Calculated properties

In2B2AsSb3 (Pmm2)
functional: DFT-PBEsol
remark: without LO-TO splitting
highest-frequency Γ mode without LO–TO splitting: 505 cm^-1

TiNbMoZn (P4mm)
functional: PET-OMat-S (machine-learned potential)
remark: without LO-TO splitting
highest-frequency Γ mode without LO–TO splitting: 258 cm^-1

Rb2HgSiSe4 (I-42m), in the K2HgSiSe4 lattice
functional: HISS
remark: without LO-TO splitting
highest-frequency Γ mode without LO–TO splitting: 430 cm^-1

NiGe (P213)
functional: vdW-DF-cx
remark: without LO-TO splitting
highest-frequency Γ mode without LO–TO splitting: 259 cm^-1

ordered MgS0.25Se0.5Te0.25 (R3m)
functional: PET-OMat-S (machine-learned potential)
remark: without LO-TO splitting
highest-frequency Γ mode without LO–TO splitting: 348 cm^-1

ordered GaTe0.5Se0.5 (P-6m2)
functional: DFT (LDA)
remark: without LO-TO splitting
highest-frequency Γ mode without LO–TO splitting: 299 cm^-1

SrAsPN4 (Cc)
functional: PET-MAD-S 1.6 (machine-learned potential)
remark: without LO-TO splitting
highest-frequency Γ mode without LO–TO splitting: 1043 cm^-1

PtAg8 (I4/mmm)
functional: DFT-PBEsol
remark: without LO-TO splitting
highest-frequency Γ mode without LO–TO splitting: 166 cm^-1

Mg3CdZn2O6 (P3m1)
functional: PET-MAD-S 1.6+D3(BJ) (machine-learned potential)
remark: without LO-TO splitting
highest-frequency Γ mode without LO–TO splitting: 652 cm^-1

HfZr2Cu (P4/mmm), under biaxial strain of +1.6% in the (001) plane
functional: PET-OMat-S (machine-learned potential)
remark: without LO-TO splitting
highest-frequency Γ mode without LO–TO splitting: 173 cm^-1

NaLi4NBr2 (R-3m)
functional: PBE0-1/3
remark: without LO-TO splitting
highest-frequency Γ mode without LO–TO splitting: 702 cm^-1

fluorite-type NiSi2, under biaxial strain of +0.75% in the (110) plane
functional: DFT (r2SCAN)
remark: without LO-TO splitting
highest-frequency Γ mode without LO–TO splitting: 336 cm^-1

stannite Cu2HgSnS4
functional: PET-OMat-S (machine-learned potential)
remark: without LO-TO splitting
highest-frequency Γ mode without LO–TO splitting: 320 cm^-1

Al2CO (R-3m), at 6 GPa
functional: DFT-PBEsol
remark: without LO-TO splitting
highest-frequency Γ mode without LO–TO splitting: 790 cm^-1

MnGa2S4 (I-4), under biaxial strain of +3% in the (001) plane
functional: DFT (r2SCAN)
remark: without LO-TO splitting
highest-frequency Γ mode without LO–TO splitting: 356 cm^-1

KMg4As3 (P4/mmm)
functional: AM05
remark: without LO-TO splitting
highest-frequency Γ mode without LO–TO splitting: 313 cm^-1

rhombohedral S, at 2 GPa
functional: rVV10
remark: without LO-TO splitting
highest-frequency Γ mode without LO–TO splitting: 429 cm^-1
lab value: S (R-3) at ambient pressure: highest zone-centre phonon = 471 cm⁻¹ (183 K, Raman)

VNi2Si2 (I4/mmm)
functional: HSEsol
remark: without LO-TO splitting
highest-frequency Γ mode without LO–TO splitting: 606 cm^-1

WGe2 (I4/mmm), under biaxial strain of -2% in the (001) plane
functional: SevenNet-l3i5 (machine-learned potential)
remark: without LO-TO splitting
highest-frequency Γ mode without LO–TO splitting: 270 cm^-1

BaPb2O3 (Immm)
functional: DFT (LDA)
remark: without LO-TO splitting
highest-frequency Γ mode without LO–TO splitting: 320 cm^-1

Ti2VSi2 (P4/mbm), +0.5% uniaxial strain along [110]
functional: hybrid DFT (HSE06)
remark: without LO-TO splitting
highest-frequency Γ mode without LO–TO splitting: 504 cm^-1

KGaSnSeS3 (P1)
functional: HSEsol
remark: without LO-TO splitting
highest-frequency Γ mode without LO–TO splitting: 379 cm^-1

MgZr2C (R3m)
functional: DFT-PBEsol
remark: without LO-TO splitting
highest-frequency Γ mode without LO–TO splitting: 586 cm^-1

In4GeSb2Se (I-42m), in the In4GeSb2Te lattice
functional: DFT-PBEsol
remark: without LO-TO splitting
highest-frequency Γ mode without LO–TO splitting: 204 cm^-1